Ag2TlInS4 (space group I-4); PET-OMat-S (machine-learned potential); mean atomic volume: 26 Å³/atom
Cd$_{5}$O$_{6}$Zn (space group P31m); DFT-PBEsol; mean atomic volume: 15 Å³/atom
ZnTi2O4 (space group Fd-3m); PET-MAD-S 1.6 (machine-learned potential); mean atomic volume: 11 Å³/atom
PbPt$_{6}$Ta (space group Amm2), (100) biaxial strain, ε = +0.5%; DFT-PBEsol; mean atomic volume: 16 Å³/atom
In$_{3}$S$_{4}$ (space group Fd$\bar{3}$m); PET-MAD-S 1.6 (machine-learned potential); mean atomic volume: 24 Å³/atom [lab value: volume = 22.02 Å³/atom (diffraction)]
NbO$_{2}$ (space group Fmm2); DFT (LDA); mean atomic volume: 12 Å³/atom [lab value: NbO2 (I41/a): volume = 11.71 Å³/atom (diffraction)]
Pb$_{3}$Sn$_{2}$Te$_{6}$Zn (space group C2/m); DFT (r2SCAN); mean atomic volume: 32 Å³/atom
N (space group P6$_{3}$/mmc); rev-vdW-DF2 (remark: doubtful: two programs disagree under rev-vdW-DF2); mean atomic volume: 21 Å³/atom
NOClF4 (space group I4cm), at 1 GPa; r2SCAN+D3(BJ); mean atomic volume: 13 Å³/atom
EuPt4Ag (space group F-43m); DFT (r2SCAN) (remark: not the ground state); mean atomic volume: 18 Å³/atom
CHN$_{5}$O$_{3}$ (space group Cc), uniaxial strain ε = -1.6% along [001]; rVV10; mean atomic volume: 11 Å³/atom [lab value: unstrained CHN5O3 (Cc): volume = 11.22 Å³/atom (173 K, diffraction)]
AgBaSbSr (space group F$\bar{4}$3m); hybrid DFT (HSE06); mean atomic volume: 34 Å³/atom